First-principles data

Formula  Symmetry  Method  Remark  Result  lab value
orthorhombic InS  Pnnm, No. 58  HSEsol  -  calculated direct band gap 2.48 eV; theoretical density 5.18 g/cm^3; signed distance to the hull of all other phases (positive above) -42 meV atom⁻¹  smallest direct gap 2.44 eV (single crystal, 300 K, optical measurements), density 5.18 g/cm³
rhombohedral Tm2(CN2)3  R-3c, No. 167  HSE06  4f levels left out  calculated direct band gap 5.48 eV; calculated SOC-corrected band gap 5.36 eV  -
BiCdO3  R3  HSE06  -  calculated direct band gap 2.41 eV  -
monoclinic Ga2GeI8  C2/m, No. 12  HSE06  -  calculated direct band gap 2.98 eV  -
Ba2ZrTiO6  Fm-3m  HSE06  -  calculated direct band gap 3.87 eV; calculated SOC-corrected band gap 3.85 eV  Ba2ZrTiO6 (alloy, Pm-3m): band gap 3.3 eV (diffuse reflectance)
tetragonal rubidium zinc fluoride Rb4Zn3F10  I4/mmm, No. 139  HSE06  -  calculated direct band gap 7.82 eV  -
orthorhombic calcium hafnium nitride CaHf4N6  Cmcm, No. 63  HSE06  -  calculated direct band gap 1.51 eV; calculated SOC-corrected band gap 1.51 eV  -
tetragonal ZnSb2O4  P42/mbc, No. 135  HSE06  -  calculated direct band gap 3.57 eV  -
GaAl3Sb4  P-43m  HSE06  -  calculated direct band gap 1.33 eV; calculated SOC-corrected band gap 0.87 eV  -
orthorhombic gallium aluminum nitride Ga2AlN3  Imm2, No. 44  HSE06  -  calculated direct band gap 3.81 eV; calculated SOC-corrected band gap 3.81 eV  Ga2AlN3 (alloy, P63mc): band gap 4.09 eV (film, photoluminescence peak)
monoclinic CuAlTeS  Cc, No. 9  HSE06  -  calculated direct band gap 2.51 eV; calculated SOC-corrected band gap 2.46 eV  -
monoclinic magnesium cadmium telluride Mg2CdTe3  Cc, No. 9  HSE06  -  calculated direct band gap 2.64 eV; theoretical density 4.39 g/cm^3; signed distance to the hull of all other phases (positive above) 3 meV atom⁻¹  -
orthorhombic nickel oxide Ni3O4  Cmmm, No. 65  r2SCAN  -  calculated direct band gap 0.74 eV  -
monoclinic Y2O3  C2/m  HSE06  -  calculated direct band gap 5.82 eV; calculated SOC-corrected band gap 5.60 eV  Y2O3 (Ia-3): band gap 5.5 eV; Y2O3 (cubic, Ia-3): band gap 5.6 eV
monoclinic lutetium molybdenum oxide LuMoO4  P2/c, No. 13  HSE06  -  calculated direct band gap 1.82 eV  -
monoclinic Cs3GeTe3  C2/c, No. 15  r²SCAN+rVV10  -  calculated direct band gap 1.49 eV  -
tetragonal copper zinc aluminum sulfide CuZn2AlS4  I-42m, No. 121  r2SCAN  -  calculated direct band gap 2.19 eV  -
GeSb2Te4  R3m  HSE06  -  calculated direct band gap 0.43 eV; calculated SOC-corrected band gap 0.00 eV  -
Ra2TmInSe5  Cmc21  HSE06  4f levels left out  calculated direct band gap 2.05 eV  -
Hg2Cd3SeS4  I-4m2  HSE06  -  calculated direct band gap 1.04 eV; calculated SOC-corrected band gap 0.98 eV  -
monoclinic TlSbP2S6  P21, No. 4  HSE06  -  calculated direct band gap 2.68 eV; calculated SOC-corrected band gap 2.55 eV  band gap 2.34 eV (powder, diffuse reflectance)
rhombohedral Ca2PF  R-3m, No. 166  HSE06  -  calculated direct band gap 1.96 eV  -
ReAlGe  I4mm  HSE06  -  calculated direct band gap 1.12 eV; calculated SOC-corrected band gap 0.43 eV  -
orthorhombic indium bromide InBr  Cmcm, No. 63  HSE06  -  calculated direct band gap 1.67 eV  smallest direct gap 2.33 eV (2 K, polarised reflection)
tetragonal Ag3AsS4  I-42m, No. 121  HSE06  -  calculated direct band gap 1.51 eV; calculated SOC-corrected band gap 1.49 eV  -
K2MnF6  Fm-3m  r²SCAN+U  -  calculated direct band gap 4.13 eV  -
hexagonal YGaO3  P63cm, No. 185  HSEsol  -  calculated direct band gap 4.83 eV; calculated SOC-corrected band gap 4.80 eV; theoretical density 5.73 g/cm^3; signed distance to the hull of all other phases (positive above) 37 meV atom⁻¹  -
tetragonal Sr3GeO5  I4cm, No. 108  HSE06  -  calculated direct band gap 4.45 eV  -
tetragonal yttrium bismuth vanadium oxide YBiV2O8  I-4m2, No. 119  HSE06  -  calculated direct band gap 4.51 eV; theoretical density 5.31 g/cm^3; signed distance to the hull of all other phases (positive above) 5 meV atom⁻¹  Bi0.5Y0.5VO4 (alloy, I41/amd): band gap 2.7 eV (diffuse reflectance onset)
RbCr3O8  C2/m  HSE06  -  calculated direct band gap 3.39 eV; theoretical density 3.16 g/cm^3; signed distance to the hull of all other phases (positive above) 2 meV atom⁻¹  -
alpha-MoO3  Pnma  r²SCAN+D4  -  calculated direct band gap 3.23 eV  MoO3 (orthorhombic alpha-MoO3, Pnma): smallest direct gap 3.2 eV (nanostructure, diffuse reflectance spectroscopy)
orthorhombic CaBi2Ta2O9  -  HSE06  -  calculated direct band gap 4.22 eV; calculated SOC-corrected band gap 4.09 eV; theoretical density 8.46 g/cm^3; signed distance to the hull of all other phases (positive above) -19 meV atom⁻¹  -